Within DFT (r2SCAN), orthorhombic Be$_2$AlGe$_2$N$_5$ (No. 20) is found to have a computed band gap of 3.73 eV.

Within DFT (r2SCAN), rhombohedral scandium tungsten nitride ScW$_2$N$_5$ (No. 155) is found to have a computed band gap of 0.87 eV.

Within hybrid DFT (HSE06), Ra2Sn (Pnma) is found to have a computed band gap of 0.24 eV.

BiRuO4 (P21) was studied in DFT (r2SCAN), where its computed band gap equals 0.57 eV.

Within r²SCAN+U, monoclinic yttrium nickel cobalt oxide YNiCoO$_4$ (No. 11) is found to have a computed band gap of 0.00 eV.

Within DD-r²SCANH, K2NiF4-type Ca$_2$SiO$_4$ is found to have a computed band gap of 7.60 eV.

cubic terbium magnesium sulfide Tb$_2$MgS$_4$ (No. 227) was studied in HSEsol (remark: 4f levels left out), where its computed band gap equals 2.55 eV.

monoclinic barium vanadium oxide Ba$_8$V$_7$O$_{22}$ (No. 12) was studied in r²SCAN+U, where its computed band gap equals 0.57 eV.

Within r²SCAN+rVV10, triclinic WSbO$_5$ (No. 2) is found to have a computed band gap of 0.39 eV.

Within hybrid DFT (HSE06), hexagonal potassium lead phosphide KPbP (No. 186) is found to have a computed band gap of 0.93 eV.

Within DFT (r2SCAN), tetragonal yttrium thallium oxide YTl$_2$O (No. 129) is found to have a computed band gap of 0.00 eV.

Within DFT (r2SCAN), trigonal bismuth oxide Bi$_2$O$_3$ (No. 144) is found to have a computed band gap of 2.31 eV. As measured, Bi2O3 (phase not stated) has a band gap of 2.8 eV (n-type electrode).

orthorhombic ruthenium iridium oxide Ru$_2$IrO$_6$ (No. 58) was studied in DFT (r2SCAN), where its computed band gap equals 0.00 eV.

Within DFT (r2SCAN), cubic magnesium beryllium silicide MgBeSi (No. 216) is found to have a computed band gap of 0.00 eV.

rhombohedral rhodium sulfide Rh$_2$S$_3$ (No. 148) was studied in hybrid DFT (HSE06), where its computed band gap equals 0.74 eV. In experiments on Rh2S3 (Pbcn), the band gap is 0.8 eV (300 K, thermal activation).

B19 WIr was studied in DFT (r2SCAN), where its computed band gap equals 0.00 eV.